Computed values

At the PBE+D3(BJ) level, ordered In0.75Ga0.25Te0.5Se0.5 (P3m1) shows an E_f of -0.37 eV atom⁻¹.
At the r2SCAN meta-GGA level, the (11-20) surface of ferroelectric LiNbO3 (R3c) (5.2 Å film) shows a surface energy of 1.08 J/m².
According to HSE06 hybrid DFT, the AlBN2 (11-20) surface (R3m) (14.2 Å thin film) (remark: doubtful: the cells may differ in a second way, such as a distortion that only some of them made, so their differences needn't come from the stated change) has a calculated Eg of 3.55 eV.
At the optB86b-vdW level, a neutral molybdenum interstitial (Mo_i) in ordered W0.25Mo0.75S2 (Pmm2) (24 atoms/cell) shows a maximum local spin moment of 0.001 μB.
At the HSE06 hybrid DFT level, MgSrSeTe (R3m) shows a calculated Eg of 2.56 eV.
According to r2SCAN meta-GGA, PbAgY (P-62m) (remark: doubtful: the average over energy may be far from the value at the Fermi level itself, and can even change the other way) has an average DOS within approximately ±0.4 eV of the Fermi level of 0.190 states/eV per atom.
According to PBE+D3(BJ), the ordered Mg0.5Cd0.25Zn0.25O (11-20) surface (P3m1) (8.2 Å thin film) (remark: doubtful: it includes the strain energy of another functional's geometry) has a surface energy of 1.29 J/m².
At the DFT-LDA level, Al9AuPd5 (P31m) (long dopant–dopant distance) shows an average DOS within approximately ±0.4 eV of the Fermi level of 0.221 states/eV per atom.
According to BLYP+D3(BJ), zinc-blende CdSe (F-43m) has a calculated direct gap Eg,dir of 0.659 eV. Experiment gives it a band gap of 1.7 eV (sphalerite, 300 K, direct).
At the r2SCAN meta-GGA level, a (010)-oriented film of MoTi (≈12-Å-thick layer, film plane {110} in the underlying cubic frame, outermost Ti exchanged for Ni) shows an average DOS within approximately ±0.2 eV of the Fermi level of 0.968 states/eV per atom, a DOS spin polarization near EF of 7.43 % and a maximum local spin moment of 0.579 μB.
According to DFT (PBE), Sn4CuAg11 (Fmm2) has an average DOS within approximately ±0.4 eV of the Fermi level of 0.286 states/eV per atom.
According to revPBE, the Al3PAs2 (010) surface (Cc) (17.9 Å thin film) (remark: doubtful: it includes the strain energy of another functional's geometry) has a surface energy of 0.72 J/m².
At the HSE06@PBE level, the wurtzite zinc telluride (11-20) surface (6.4 Å thin film) shows a calculated direct gap Eg,dir of 3.017 eV. Experiment gives ZnTe (P63mc) an optical gap of 3.13 eV (nanostructure, 1.5 nm, (11-20) face, UV-Vis absorption).
According to DFT-LDA, a sheet of MgP2SnS6 (C2) (1 layer) has an E_vac − E_CBM of 3.99 eV.
According to DFT (PBEsol), a cadmium-for-lithium substitution (Cd_Li) in In2AgLiTe4 (I-4) (substitution level 1/4) has an energy of substitution of 1.67 eV.
At the PBE0@PBE level, the BaNCSCl (010) surface (P21/m) (4.6 Å thin film) shows an E_vac − E_CBM of 1.49 eV.
At the r²SCAN+D3(BJ) level, a neutral boron interstitial (B_i) in Ga4Na (I4/mmm) (gallium-rich, 25 atoms/cell) (remark: doubtful: it includes the strain energy of another functional's geometry) shows a ΔEf of 2.76 eV.
At the DFT (PBEsol) level, the NbTa5C3N3 (010) surface (Amm2) (13.6 Å thin film) shows a vacuum work function of 4.54 eV.
At the PET-MAD-S 1.6 (machine-learned potential) level, TiTl2F6 (P-3m1) shows an E_f of -3.04 eV atom⁻¹.
At the SevenNet-0 (machine-learned potential) level, the (100) surface of SrPd2As2 (I4/mmm) (6.5 Å film) shows a surface energy of 0.51 J/m².
According to DFT (PBE), a neutral hydrogen interstitial (H_i) in fcc zirconium (27 atoms/cell) has an average DOS within approximately ±0.4 eV of the Fermi level of 1.346 states/eV per atom.
According to r2SCAN meta-GGA, the Nb2Ta2HfC5 (010) surface (Imm2) (9.0 Å thin film) has a surface energy of 1.61 J/m².
At the HSE06@PBE level, a sheet of WTeSe (C2/m) (1 layer) shows a calculated direct gap Eg,dir of 1.883 eV.
According to vdW-DF-C09, AlB2-type scandium diboride (P6/mmm) has a calculated Eg of 0.00 eV. Experimentally, it has a band gap of 0 eV (a metal, no gap).
At the DFT (PBE) level, a neutral Pd-on-Ni antisite in PdNiSi (P31m) (27-atom cell, from the pure elements) shows a ΔEf of 0.00 eV.
At the DFT (PBE) level, a manganese-for-cobalt substitution (Mn_Co) in CoV3 (Pm-3n) (substitution level 1/8) shows a lattice parameter a of 4.650 Å, an avg. dopant–NN distance (12 neighbors) of 2.590 Å and a volumetric strain based on volume per atom of 0.144 %.
At the DFT (PBE) level, hexagonal pentatantalum trisilicide (P63/mcm) shows an average DOS within approximately ±0.4 eV of the Fermi level of 0.610 states/eV per atom.
At the DFT (PBE) level, the (010) surface of HfTiN2 (C2/m) (7.7 Å film) shows a vacuum work function of 3.33 eV.
According to r2SCAN meta-GGA, the (0001) surface of 4H-Ge (P63/mmc) (19.7 Å film, hydrogen-capped) has an E_vac − E_CBM of 4.01 eV.
According to Stillinger-Weber (force field), the ZnCd2Se3 (100) surface (I-4m2) (8.5 Å thin film) has a surface energy of 0.82 J/m².
At the HSE06@PBE level, the ordered MgS0.5Se0.5 (11-20) surface (R3m) (18.2 Å thin film) shows an E_vac − E_CBM of 2.95 eV.
At the DFT-LDA level, the ordered CdSe0.5Te0.5 (11-20) surface (P3m1) (6.6 Å thin film) shows a nearest-neighbor distance averaged over all atoms of 2.610 Å, a film thickness measured between the outermost atomic centers of 4.950 Å and a min. internuclear distance of 2.542 Å.